Calculated properties

With DFT (PBEsol), we obtain for Ga2Al2N3As (space group P3m1) (at 20 GPa) a volume of 11.7 Å³ per atom. Calculations on monoclinic SSeSi (space group Cc) with DFT (PBEsol) yield a volume of 23.6 Å³ per atom. With HSE06 hybrid DFT, we obtain for tetragonal MgGa2Se4 (magnesium gallium selenide) (space group I-4) a volume of 25.7 Å³ per atom. With DFT (PBEsol), we obtain for Pb2Zn2BiSbF2 (space group P4mm) a volume of 21.7 Å³ per atom. With SevenNet-0 (machine-learned potential), we obtain for hexagonal CaNi (space group P63/mmc) a volume of 22.1 Å³ per atom. With PET-OMat-S (machine-learned potential), we obtain for tetragonal NbNiPdTa (space group P4mm) a volume of 15.7 Å³ per atom. Calculations on tetragonal TaAl3 (tantalum trialuminide) (space group P4/mmm) with r2SCAN+SOC yield a volume of 16.4 Å³ per atom. When TaAl3 (I4/mmm) is measured, the volume is 15.75 Å³/atom (293 K, diffraction). Calculations on monoclinic Al2Cu2S3Se (space group C2) (+2% uniaxial strain along [010]) with DFT-LDA yield a volume of 18.4 Å³ per atom. Calculations on tetragonal Hf2RuTa (space group P4/mmm) with DFT (PBEsol) yield a volume of 18.0 Å³ per atom. With r2SCAN meta-GGA, we obtain for tetragonal NiRhScSi2 (space group I-4m2) a volume of 14.5 Å³ per atom. Calculations on tetragonal CeCoGe3 (space group I4mm) (+1% uniaxial strain along [100]) with HSE06 hybrid DFT yield a volume of 17.5 Å³ per atom. In experiments on unstrained CeCoGe3 (I4mm), the volume is 18.34 Å³/atom (diffraction). With MACE-MPA-0 (machine-learned potential), we obtain for tetragonal Al2Co5In (space group I4/mmm) a volume of 12.5 Å³ per atom. With HSE06+D3, we obtain for monoclinic Br5ILi2Te (space group Cm) (-2% uniaxial strain along [100]) a volume of 29.6 Å³ per atom. With HSE06 hybrid DFT, we obtain for monoclinic Ba2CdO6Ru (space group C2/m) (remark: doubtful: the cell isn't fully relaxed) a volume of 14.2 Å³ per atom. Calculations on orthorhombic AlB2N3 (space group Imm2) (at 8 GPa) with BEEF-vdW yield a volume of 7.2 Å³ per atom. Calculations on orthorhombic Ce2Co2GeSi5 (space group Amm2) with SevenNet-l3i5 (machine-learned potential) yield a volume of 16.4 Å³ per atom. Calculations on wurtzite MgTe (space group P63mc) (+1.5% biaxial strain in the (0001) plane) with WC yield a volume of 33.9 Å³ per atom. When unstrained MgTe (P63mc) is measured, the volume is 33.00 Å³/atom (diffraction). With DFT (PBEsol), we obtain for monoclinic NbS (niobium monosulfide) (space group Cm) a volume of 16.1 Å³ per atom. In experiments on NbS (P-6m2), the volume is 15.55 Å³/atom (diffraction). Calculations on CdSnGeZnO4 (space group Pm) with DFT (PBEsol) yield a volume of 14.1 Å³ per atom. With HISS, we obtain for tetragonal NiRu2 (space group I4/mmm) a volume of 12.3 Å³ per atom. With r2SCAN meta-GGA, we obtain for triclinic Al3As4Ca4GaO4 (space group P1) a volume of 19.4 Å³ per atom. Calculations on tetragonal CaN2Sn (space group I-42d) with r2SCAN meta-GGA yield a volume of 15.8 Å³ per atom. Calculations on cubic GaMgPd2 (space group Fm-3m) with r2SCAN meta-GGA yield a volume of 14.9 Å³ per atom. Calculations on rhombohedral AlAsInSb (space group R3m) with r2SCAN meta-GGA yield a volume of 28.9 Å³ per atom.